Simulation summary

r²SCAN+U run on MgNiMn3O8 (space group Pmn21, No. 31) finished: maximum on-site magnetic moment = 2.63 μB, magnetization = 0.00 T, energetic preference for ferromagnetism over the lowest-lying alternative ordering = -11 meV per magnetic atom
HSE run on Co3O2(BO3) (space group Pbam, No. 55) finished: maximum on-site magnetic moment = 2.58 μB, magnetization = 0.43 T, energetic preference for ferromagnetism over the lowest-lying alternative ordering = -15 meV per magnetic atom; vs measured: ordered moment = 3.8 μB (for Co, the largest of four cobalt sites, at a low temperature, by neutron diffraction)
r²SCAN+U run on Mn4Ta2O9 (space group P-3c1, No. 165) finished: maximum on-site magnetic moment = 4.22 μB, magnetization = 0.00 T, energetic preference for ferromagnetism over the lowest-lying alternative ordering = -40 meV per magnetic atom; vs measured: ordered moment = 4.8 μB (trigonal corundum-derived, for Mn, 1 K, powder neutron diffraction)
r²SCAN run on MoPd7 (space group Fm-3m, No. 225) finished: maximum on-site magnetic moment = 1.03 μB, magnetization = 0.13 T, unsigned degree of spin polarisation at EF = 20 %, energetic preference for ferromagnetism over the lowest-lying alternative ordering = 19 meV per magnetic atom
r²SCAN run on MnIrSi (space group Pnma, No. 62) finished: maximum on-site magnetic moment = 3.86 μB, magnetization = 0.00 T, unsigned degree of spin polarisation at EF = 0.00 %, energetic preference for ferromagnetism over the lowest-lying alternative ordering = -24 meV per magnetic atom; vs measured: ordered moment = 3.8 μB (for Mn, non-collinear cycloidal magnetic structure, neutron scattering)
r²SCAN run on Sm3NiSi2 (space group Pnma, No. 62) (remark: 4f moments left out; the magnetic order is undecided) finished: maximum on-site magnetic moment = 0.10 μB, magnetization = 0.08 T, unsigned degree of spin polarisation at EF = 43 %
r²SCAN run on Zr3Fe4Si4 (space group Immm) finished: maximum on-site magnetic moment = 2.22 μB, magnetization = 0.00 T, unsigned degree of spin polarisation at EF = 0.00 %, energetic preference for ferromagnetism over the lowest-lying alternative ordering = -24 meV per magnetic atom
r²SCAN run on La6ZrO12 (space group R-3) finished: maximum on-site magnetic moment = 0.30 μB, magnetization = 0.07 T, unsigned degree of spin polarisation at EF = 99 %, energetic preference for ferromagnetism over the lowest-lying alternative ordering = 13 meV per magnetic atom
r²SCAN+U run on BaV10O17 (space group C2/c, No. 15) (remark: the magnetic order is undecided) finished: maximum on-site magnetic moment = 1.48 μB, magnetization = 0.38 T, energetic preference for ferromagnetism over the lowest-lying alternative ordering = -19 meV per magnetic atom
r²SCAN run on Cs2Na2IrO4 (space group C2/m, No. 12) finished: maximum on-site magnetic moment = 1.20 μB, magnetization = 0.00 T, energetic preference for ferromagnetism over the lowest-lying alternative ordering = -10 meV per magnetic atom
r²SCAN run on La2MnO2Se2 (space group Cmc21) finished: maximum on-site magnetic moment = 4.23 μB, magnetization = 0.00 T, energetic preference for ferromagnetism over the lowest-lying alternative ordering = -70 meV per magnetic atom
r²SCAN run on SrCa2Ag (space group Cmcm) (remark: the magnetic order is undecided) finished: maximum on-site magnetic moment = 0.02 μB, magnetization = 0.02 T, unsigned degree of spin polarisation at EF = 5 %
r²SCAN+U run on FePO4·H2O (space group C2/c, No. 15) finished: maximum on-site magnetic moment = 3.99 μB, magnetization = 0.00 T, energetic preference for ferromagnetism over the lowest-lying alternative ordering = -22 meV per magnetic atom
r²SCAN run on EuPaS4 (space group I41/amd, No. 141) finished: maximum on-site magnetic moment = 6.38 μB, magnetization = 0.00 T, energetic preference for ferromagnetism over the lowest-lying alternative ordering = -32 meV per magnetic atom
r²SCAN run on CoBe8 (space group I4/mmm, No. 139) (remark: the magnetic order is undecided) finished: maximum on-site magnetic moment = 0.55 μB, magnetization = 0.08 T, unsigned degree of spin polarisation at EF = 19 %, energetic preference for ferromagnetism over the lowest-lying alternative ordering = 2 meV per magnetic atom
r²SCAN run on Zr4Co4Ge7 (space group I4/mmm, No. 139) finished: maximum on-site magnetic moment = 0.58 μB, magnetization = 0.00 T, unsigned degree of spin polarisation at EF = 0.00 %, energetic preference for ferromagnetism over the lowest-lying alternative ordering = -6 meV per magnetic atom
r²SCAN+rVV10 run on Zn3MnSe4 (space group P-43m) finished: maximum on-site magnetic moment = 4.26 μB, magnetization = 0.00 T, energetic preference for ferromagnetism over the lowest-lying alternative ordering = -11 meV per magnetic atom
HSE run on Sr3Ag2O6 (space group I4/mmm, No. 139) (remark: the magnetic order is undecided) finished: maximum on-site magnetic moment = 0.57 μB, magnetization = 0.00 T, energetic preference for ferromagnetism over the lowest-lying alternative ordering = -53 meV per magnetic atom
r²SCAN run on HoMn6Sn6 (space group P6/mmm, No. 191) (remark: 4f moments left out; the magnetic order is undecided) finished: maximum on-site magnetic moment = 3.64 μB, magnetization = 0.00 T, unsigned degree of spin polarisation at EF = 0.00 %, energetic preference for ferromagnetism over the lowest-lying alternative ordering = -3 meV per magnetic atom; vs measured: ordered moment = 8.43 μB (for Ho, quoted experimental value), saturation moment per atom = 0.2508 μB (10 K, magnetization)
r²SCAN run on Cs3OsO4 (space group I4/mmm) (remark: the magnetic order is undecided) finished: maximum on-site magnetic moment = 0.33 μB, magnetization = 0.00 T, energetic preference for ferromagnetism over the lowest-lying alternative ordering = -1 meV per magnetic atom
r²SCAN run on La8Sn5Te (space group I-4) (remark: the magnetic order is undecided) finished: maximum on-site magnetic moment = 0.11 μB, magnetization = 0.05 T, unsigned degree of spin polarisation at EF = 47 %, energetic preference for ferromagnetism over the lowest-lying alternative ordering = 2 meV per magnetic atom
r²SCAN run on α-Sr2VO4 (remark: the magnetic order is undecided) finished: maximum on-site magnetic moment = 0.79 μB, magnetization = 0.13 T, unsigned degree of spin polarisation at EF = 100 %, energetic preference for ferromagnetism over the lowest-lying alternative ordering = 0.0 meV per magnetic atom
r²SCAN+U run on Rb2CrO3 (space group Cmcm, No. 63) finished: maximum on-site magnetic moment = 1.42 μB, magnetization = 0.00 T, energetic preference for ferromagnetism over the lowest-lying alternative ordering = -49 meV per magnetic atom
r²SCAN+U run on Ca2CuSb2O8 (space group C2/m, No. 12) (remark: the magnetic order is undecided) finished: maximum on-site magnetic moment = 0.72 μB, magnetization = 0.07 T, energetic preference for ferromagnetism over the lowest-lying alternative ordering = 0.0 meV per magnetic atom
r²SCAN run on MnGe2Te4 (space group R-3m, No. 166) finished: maximum on-site magnetic moment = 3.93 μB, magnetization = 0.00 T, unsigned degree of spin polarisation at EF = 0.00 %, energetic preference for ferromagnetism over the lowest-lying alternative ordering = -6 meV per magnetic atom
r²SCAN run on La5Si3 (space group I4/mcm, No. 140) finished: maximum on-site magnetic moment = 0.36 μB, magnetization = 0.05 T, unsigned degree of spin polarisation at EF = 43 %, energetic preference for ferromagnetism over the lowest-lying alternative ordering = 40 meV per magnetic atom
r²SCAN run on Zr3Cu2Tl2 (space group Cmmm, No. 65) (remark: the magnetic order is undecided) finished: maximum on-site magnetic moment = 0.23 μB, magnetization = 0.00 T, unsigned degree of spin polarisation at EF = 0.00 %, energetic preference for ferromagnetism over the lowest-lying alternative ordering = -2 meV per magnetic atom
r²SCAN run on orthorhombic perovskite lanthanum orthochromite finished: maximum on-site magnetic moment = 2.33 μB, magnetization = 0.00 T, energetic preference for ferromagnetism over the lowest-lying alternative ordering = -80 meV per magnetic atom; vs measured: ordered moment = 2.49 μB (powder, for Cr, neutron diffraction)
r²SCAN+rVV10 run on Fe7Al3 (space group C2/m) finished: maximum on-site magnetic moment = 2.68 μB, magnetization = 1.63 T, unsigned degree of spin polarisation at EF = 10 %, energetic preference for ferromagnetism over the lowest-lying alternative ordering = 55 meV per magnetic atom
r²SCAN run on WCoSi (space group Pnma, No. 62) (remark: the magnetic order is undecided) finished: maximum on-site magnetic moment = 0.36 μB, magnetization = 0.00 T, unsigned degree of spin polarisation at EF = 0.00 %, energetic preference for ferromagnetism over the lowest-lying alternative ordering = -2 meV per magnetic atom
r²SCAN run on NiSb2O4 (space group P42/mbc, No. 135) finished: maximum on-site magnetic moment = 1.65 μB, magnetization = 0.00 T, energetic preference for ferromagnetism over the lowest-lying alternative ordering = -11 meV per magnetic atom
r²SCAN run on cementite-type tricobalt carbide finished: maximum on-site magnetic moment = 1.38 μB, magnetization = 1.27 T, unsigned degree of spin polarisation at EF = 60 %, energetic preference for ferromagnetism over the lowest-lying alternative ordering = 43 meV per magnetic atom